DFT results

We ran DFT-LDA on B1 indium phosphide ([111] axis strained uniaxially by -0.75%) and found that its volume is 20 Å³/atom. In the lab, unstrained InP (F-43m) shows a volume of 25.41 Å³/atom (diffraction).